DFT results

[PBE+D3(BJ)] SO₆I₂ (No. 15), isolated sheet, 2 layers: average nearest-neighbor distance = 1.720 Å, vertical distance between the top and bottom atoms = 6.053 Å, average interlayer spacing = 4.213 Å
[GGA-PBEsol] CsBe₂BO₃F₂ (No. 155), neutral F vacancy defect, 36-atom cell: M_tot per cell = 1 Bohr magnetons, largest atomic spin magnetic moment = 0.143 Bohr magnetons
[GGA-PBE] TaNb2CN2 (Immm), (001) surface, 14.0 Å film: D(E) averaged from about 0.2 eV below to about 0.2 eV above E_F = 0.451 states/eV per atom
[optB88-vdW] TaWS₂Se₂ (No. 187) (remark: doubtful): D(E) averaged from about 0.4 eV below to about 0.4 eV above E_F = 0.369 states/eV per atom
[GGA-PBEsol] FeMoSi₂ (No. 4), (001) slab, 4.7 Å film: average nearest-neighbor distance = 2.395 Å, slab thickness between the outermost nuclei = 3.275 Å, shortest nearest-neighbor distance = 2.355 Å
[SCAN] SnGe (No. 166), neutral O interstitial, 28-atom cell: D(E) averaged from about 0.4 eV below to about 0.4 eV above E_F = 0.060 states/eV per atom
[GGA-PBE] HfSe₂ (No. 14), (001) slab, 9.9 Å film: γ_surf = 0.56 J/m²
[r2SCAN+rVV10] HfTa₂Ge₆ (No. 21), (001) slab, 20.5 Å film (remark: doubtful: it includes the strain energy of another functional's geometry): γ_surf = 2.27 J/m²
[r2SCAN+D4] In₃GaSe₃S (No. 156), neutral Se vacancy defect (site 2 of 3), 32-atom cell, from the pure elements (remark: doubtful: it includes the strain energy of another functional's geometry): ΔE_f = 3.46 eV
[PET-OMAD-S (machine-learned potential)] InAlAsSb (No. 156): cell volume per atom = 28.6 Å^3/atom
[HSE] B₂AlP₂As (No. 156), (11-20) slab, 3.5 Å film: calculated bandgap = 2.23 eV
[GGA-PBE] HgCd₂SeTe₂ (No. 119), (100) slab, 4.6 Å film: ionization potential = 5.26 eV
[PET-OMAD-S+D3(BJ) (machine-learned potential)] AlIn₂Ga₉Se₁₂ (No. 157): cell volume per atom = 23.7 Å^3/atom
[GGA-PBEsol] HfZrN₂ (No. 164), neutral N vacancy defect (next to 6 Zr), 36-atom cell: average outward relaxation of the first-neighbor shell around the defect = 0.063 Å, maximum change in position of a host atom = 0.069 Å
[GGA-PBEsol] RuPtO₄ (No. 65), Cl atom occupying an O lattice site (next to 1 Pt and 2 Ru), 1 in 16: substitution energy E_sub = 2.55 eV
[GGA-PBE] fluorite-type CoSi₂: cell volume per atom = 12.8 Å^3/atom [experimental value: volume 12.87 Å³/atom (diffraction)]